Calculated properties

1. BaNb2O6 (#162): hybrid DFT (HSE06) calculated minimum direct energy gap 5.18 eV, calculated band gap with SOC 4.93 eV [experiment: BaNb2O6 (C2221): band gap = 3.84 eV (powder, diffuse reflectance)]
2. Cs3Ta2As4O12Cl (#11): r2SCAN0 calculated minimum direct energy gap 5.50 eV, calculated band gap with SOC 5.39 eV, ρ 4.92 g cm⁻³, ΔE vs. competing phases -5 meV atom⁻¹
3. Fe2O3 (#61): r2SCAN+U calculated minimum direct energy gap 2.27 eV [experiment: Fe2O3 (corundum, R-3c): smallest direct gap = 2.58 eV (photoelectrochemical spectral response)]
4. Li2Cr2O7 (C2/c): hybrid DFT (HSE06) calculated minimum direct energy gap 3.89 eV
5. CsCuTe (#198): hybrid DFT (HSE06) calculated minimum direct energy gap 2.44 eV
6. CsTaAs2 (#15): r2SCAN+rVV10 calculated minimum direct energy gap 0.05 eV
7. Mg2SnS4 (Pnma): DFT (r2SCAN) calculated minimum direct energy gap 2.67 eV [experiment: band gap = 2.05 eV (orthorhombic, approximate)]
8. Ba3Ru2O9 (#63): hybrid DFT (HSE06) calculated minimum direct energy gap 0.93 eV
9. BiSbO4 (#52): hybrid DFT (HSE06) calculated minimum direct energy gap 4.25 eV, calculated band gap with SOC 3.95 eV
10. Li2CuI3 (#36): hybrid DFT (HSE06) calculated minimum direct energy gap 4.19 eV
11. NiPtP4 (Pna21): hybrid DFT (HSE06) calculated minimum direct energy gap 1.01 eV, calculated band gap with SOC 0.82 eV
12. Y3O4F (#12): hybrid DFT (HSE06) calculated minimum direct energy gap 5.87 eV
13. LiP3H2 (#14): hybrid DFT (HSE06) calculated minimum direct energy gap 2.44 eV
14. Sr2Ca4Mn5TiO18 (P-3): r2SCAN+U calculated minimum direct energy gap 1.64 eV
15. Mg2GeSe4 (#82): hybrid DFT (HSE06) calculated minimum direct energy gap 2.61 eV, calculated band gap with SOC 2.48 eV [experiment: Mg2GeSe4 (orthorhombic, Pnma): band gap = 2.02 eV (single crystal)]
16. NaSc6RuI12 (#1): hybrid DFT (HSE06) calculated minimum direct energy gap 1.81 eV
17. AlNbN2 (#194): hybrid DFT (HSE06) calculated minimum direct energy gap 1.99 eV, calculated band gap with SOC 1.47 eV
18. Ge2TeSe (R3m): hybrid DFT (HSE06) calculated minimum direct energy gap 0.90 eV, calculated band gap with SOC 0.63 eV
19. B2SO6 (#14): hybrid DFT (HSE06) calculated minimum direct energy gap 8.81 eV
20. Ba4CuNiTi2O12 (#8): hybrid DFT (HSE06) calculated minimum direct energy gap 1.76 eV
21. YGa6Sb3Se6 (#186): hybrid DFT (HSE06) calculated minimum direct energy gap 1.61 eV
22. La3Ga3Al2O12 (#230): hybrid DFT (HSE06) calculated minimum direct energy gap 5.02 eV, calculated band gap with SOC 5.02 eV
23. Na2ZrSn2O7 (P-1): hybrid DFT (HSE06) calculated minimum direct energy gap 4.64 eV
24. colquiriite-type LiSrAlF6: hybrid DFT (HSE06) calculated minimum direct energy gap 9.79 eV [experiment: optical gap = 10.4 eV (optical absorption edge)]
25. BaMgPbAs2 (R-3m): hybrid DFT (HSE06) calculated minimum direct energy gap 0.40 eV
26. pyroxene CaNiGe2O6: r2SCAN+U calculated minimum direct energy gap 3.31 eV
27. BaCeTiN3 (#14): r2SCANh calculated minimum direct energy gap 1.42 eV, calculated band gap with SOC 1.32 eV, ρ 5.84 g cm⁻³, ΔE vs. competing phases -25 meV atom⁻¹
28. CdTe (#61): hybrid DFT (HSE06) calculated minimum direct energy gap 1.67 eV [experiment: CdTe (β, F-43m): band gap = 1.44 eV (300 K)]
29. Ba4AcAsS4 (I4/m): hybrid DFT (HSE06) calculated minimum direct energy gap 1.41 eV, calculated band gap with SOC 1.41 eV
30. KLu2CuSe4 (#63): hybrid DFT (HSE06) calculated minimum direct energy gap 2.01 eV, calculated band gap with SOC 1.71 eV
31. NaBNH5 (#61): hybrid DFT (HSE06) calculated minimum direct energy gap 5.76 eV
32. SrNdAlGeO6 (#84): hybrid DFT (HSE06) (remark: 4f levels left out) calculated minimum direct energy gap 5.40 eV, calculated band gap with SOC 5.40 eV